Computed values

With r²SCAN, we obtain for L12 Pd3Au an atomic volume of 16 Å³ per atom.
With r2SCAN+rVV10, we obtain for the (10-10) surface of BiSI (P-3m1) a specific surface energy of 0.3 J/m2.
With r2SCAN+rVV10, we obtain for monoclinic CdZn7P16 (C2) a total magnetic moment per atom of 0.0 μB/atom.
Calculations on YCuMg3S5 (Pnnm) with HSEsol yield an atomic volume of 18 Å³ per atom.
Calculations on monoclinic Rb8Zn11GeS16 (C2) with HSE yield a theoretical band gap with SOC of 2.91 eV.
Calculations on alpha-VO(SO4) (P4/n) with r2SCAN+U+rVV10 yield an atomic volume of 11 Å³ per atom. Experimentally, VO(SO4) (P4/n) has a volume of 11.48 Å³/atom (diffraction).
With PBE0, we obtain for Ga7TcSi8O28 (P1) (remark: the magnetic order is undecided) a total magnetic moment per atom of 0.1 μB/atom.
With HSE, we obtain for rhombohedral UPtGe (R3m) a theoretical band-gap energy of 0.9 eV.
With r²SCAN, we obtain for orthorhombic Ba2Pd3 (Cmce) a formation enthalpy of -0.6 eV per atom.
With r²SCAN, we obtain for a neutral gallium vacancy in monoclinic Rb2Ga2O(BO3)2 (P21/c) (Ga-rich) an E_f of 8.7 eV.
Calculations on the (11-20) facet of trigonal HfTi2Ru3 (P-3m1) (sites: 2) with RPA, on RPBE's structures yield an E_ads^RPA(CO) of -1.85 eV.
With HSE, we obtain for monoclinic Al3H4F5 (C2/c) a theoretical band-gap energy of 3.8 eV.
With HSEsol, we obtain for orthorhombic K2CdH4 (Pnma) a total magnetic moment per atom of 0.0 μB/atom.
With HSE, we obtain for rhombohedral TlSbO3 (R3m) a theoretical smallest direct gap of 2.17 eV.
Calculations on interstitial hydrogen in orthorhombic LiGaZrSn2Ta2O13 (C2221) with the study of a defect (r2SCAN, against HSE06's band edges) yield a defect formation energy (DFE) with E_F at the center of the band gap, under defect-favoring growth conditions of -0.88 eV.
With the study of a defect (r2SCAN, against HSE06's band edges), we obtain for interstitial hydrogen in trigonal Ca3Al3Ge2TaO14 (P321) a defect formation energy (DFE) with E_F at the center of the band gap, under defect-favoring growth conditions of 0.57 eV.
With r²SCAN, we obtain for monoclinic In2SiO5 (P21/c) a formation enthalpy of -2.2 eV per atom.
With RPBE, we obtain for the (010) facet of orthorhombic PdAu9Ta12N10 (Pmm2) (remark: on the PdAu side of (010), next to Pd) a dissociative adsorption barrier of gas-phase H2O (RPBE) of 1.39 eV and a RPBE transition-state energy for H2O dissociation of 1.39 eV.
With r2SCAN+rVV10, we obtain for the (01-18) facet of rhombohedral In3Te2 (R-3m) a workfunction of 4.3 eV.
Calculations on orthorhombic NiAl3 (Cmcm) with r²SCAN yield a calculated density of 4.02 g/cm3, an energy above the lowest-energy combination of other phases of 47 meV atom⁻¹, a cohesive energy of 4.22 eV per atom and an electronic density of states at the Fermi level N(E_F) of 0.29 per eV per atom. Measurements on NiAl3 (Pnma) find a density of 4 g/cm³.
With r²SCAN, we obtain for triclinic BiIn16V15O64 (P1) an atomic volume of 11 Å³ per atom.
Calculations on hexagonal GaSiSe (P63mc) with r2SCAN+D4 yield an atomic volume of 23 Å³ per atom.
Calculations on triclinic YZr4O9 (P1) with r2SCAN+rVV10 yield a bulk modulus of 198 GPa.
Calculations on monoclinic MgBeSi2N4 (Pc) with r2SCAN+rVV10 yield an atomic volume of 9 Å³ per atom.
With r²SCAN, we obtain for YHfN2 (R-3m) a bulk modulus of 221 GPa.
With r2SCAN, against HSE06's band edges, we obtain for interstitial Ni in Hf5Ge2Si3O20 (I41/amd) a donor ionisation energy (E_C − E_D) of 2.93 eV, a depth of the defect's deepest level from the nearer band edge of 3.43 eV and an energy of the defect's acceptor level (E_VBM = 0) of 5.14 eV.
With r²SCAN, we obtain for monoclinic BeS (P21) a calculated density of 2.23 g/cm3 and a cohesive energy of 4.51 eV per atom. In experiments on BeS (F-43m), the cohesive energy is 824 kJ/mol (heats of formation). In experiments on BeS (ZnS type, F-43m), the density is 2.36 g/cm³.
Calculations on Ag3In4O8 (P2/m) with r²SCAN yield a theoretical band-gap energy of 0.0 eV.
With r2SCAN+rVV10, we obtain for tetragonal MgIn2SeS3 (P41) a bulk modulus of 73 GPa.
Calculations on the (012) facet of orthorhombic SmAlO3 (Pnma) with r²SCAN yield a specific surface energy of 1.8 J/m2.
With r2SCAN+rVV10, we obtain for triclinic GdAg12Cd5GaSn5Te12Se12 (P1) a formation enthalpy of -0.4 eV per atom.
Calculations on the (1-31) facet of triclinic Tl7Sc9O24 (P-1) with r²SCAN yield a specific surface energy of 0.8 J/m2.